First-principles data

With r2SCAN+rVV10, we obtain for Ba5PbSr2Ta4O18 (space group No. 174) an atomic volume of 16 Å3/atom.
Calculations on InGa3P3As (space group No. 160) (-0.5% equibiaxial strain in (0001)) with r2SCAN yield an atomic volume of 22 Å3/atom.
With PET-MAD-S 1.6 (machine-learned potential), we obtain for Sc2AsSe (space group C2/m) an atomic volume of 20 Å3/atom.
Calculations on La4Lu2O9 (space group No. 156) with r2SCAN yield an atomic volume of 15 Å3/atom.
With r2SCAN+D3(BJ)-ATM, we obtain for rock-salt aluminum nitride an atomic volume of 8 Å3/atom. As measured, AlN (P63mc) has a volume of 10.43 Å³/atom (diffraction).
Calculations on Ca3SrNb2O9 (space group No. 164) with SevenNet-0+D3(BJ) (machine-learned potential) yield an atomic volume of 15 Å3/atom.
Calculations on Cd5S4Se (space group R3m) with PBEsol+D3(BJ) yield an atomic volume of 25 Å3/atom.
With r2SCAN+D3(BJ)-ATM, we obtain for magnesium ditelluride (space group No. 58) an atomic volume of 30 Å3/atom. Experimentally, MgTe2 (Pa-3) has a volume of 28.89 Å³/atom (diffraction).
With rSCAN, we obtain for Cs2AuAs (space group No. 63) (at 8 gigapascals) an atomic volume of 29 Å3/atom.
Calculations on Ta2W2Se6TeS (space group No. 8) with HSE06+D3(BJ) yield an atomic volume of 20 Å3/atom.
Calculations on TiAg2 (space group Cmcm) with r2SCAN (remark: not the ground state) yield an atomic volume of 17 Å3/atom.
With HSE06, we obtain for chalcopyrite cadmium germanium arsenide (space group No. 122) (ε_[110] = -3%, uniaxial) an atomic volume of 25 Å3/atom.
Calculations on perovskite KZnF3 (space group Pm-3m) with PBEsol yield an atomic volume of 13 Å3/atom. As measured, it has a volume of 13.29 Å³/atom (diffraction).
With PET-MAD-S 1.6+D3(BJ) (machine-learned potential), we obtain for Rb4ClBr3 (space group No. 221) (ε_[110] = +2.4%, uniaxial) an atomic volume of 40 Å3/atom.
Calculations on Sn2PbSi5 (space group No. 111) (ε_[001] = -1.5%, uniaxial) with GFN1-xTB (tight binding) yield an atomic volume of 27 Å3/atom.
With PET-OMat-S (machine-learned potential), we obtain for TiInSb (space group No. 129) an atomic volume of 22 Å3/atom.
Calculations on ZnS (space group P3m1) (+2% biaxial strain in the (11-20) plane) with r2SCAN+rVV10 yield an atomic volume of 20 Å3/atom. Experiment gives unstrained ZnS (P63mc) a volume of 19.81 Å³/atom (diffraction).
Calculations on Ba2La2AsP (space group No. 74) with r2SCAN+rVV10 yield an atomic volume of 32 Å3/atom.
Calculations on wakefieldite (yttrium orthovanadate) with PBEsol yield an atomic volume of 13 Å3/atom. In experiments on YVO4 (I41/amd), the volume is 13.28 Å³/atom (diffraction).
Calculations on TiPtSi (space group No. 216) with MACE-MPA-0 (machine-learned potential) yield an atomic volume of 17 Å3/atom.
Calculations on YRu2P2 (space group No. 69) with r2SCAN-L yield an atomic volume of 16 Å3/atom.
With PBEsol, we obtain for CsSnSb (space group P3m1) an atomic volume of 40 Å3/atom.
With HSE06, we obtain for Mg4CuAl (space group No. 97) an atomic volume of 20 Å3/atom.
With r2SCAN+SOC, we obtain for TiNi3Zn2 (space group No. 123) an atomic volume of 12 Å3/atom.
With HSE06, we obtain for WSi5C6 (space group No. 156) an atomic volume of 11 Å3/atom.
Calculations on In3Ga2Bi2 (space group No. 12) with r2SCAN (remark: doubtful: it relaxed to a cell whose proportions differ from the given one's by over 8%) yield an atomic volume of 28 Å3/atom.
With r2SCAN, we obtain for Ta4RhAu3 (space group I4/mmm) an atomic volume of 17 Å3/atom.
With WC, we obtain for ScZrGe2As2 (space group P4mm) an atomic volume of 19 Å3/atom.
With HSE06, we obtain for Ag2CdGeS2Te2 (space group No. 42) an atomic volume of 28 Å3/atom.
With PBEsol, we obtain for Al4PAs3 (space group No. 160) (-1% equibiaxial strain in (0001)) an atomic volume of 22 Å3/atom.
With MACE-MPA-0 (machine-learned potential), we obtain for ZnCd3O8 (space group No. 148) an atomic volume of 12 Å3/atom.
Calculations on SrAs2S4 (space group No. 1) with r2SCAN yield an atomic volume of 26 Å3/atom.